Computed values

| Compound | Space group | measured | Method | Result |
|---|---|---|---|---|
| SnTeZr | P4/nmm, No. 129 | a = 4.055, c = 8.711 Å | GGA-PBE | a 4.108 Å; lattice parameter c 8.788 Å |
| MoN2Ti | P-3m1, No. 164 | - | DFT-LDA | a 2.813 Å; lattice parameter c 5.495 Å; mass density 7.576 g/cc; mean nearest-neighbour distance 2.114 Å; shortest nearest-neighbor distance 2.100 Å |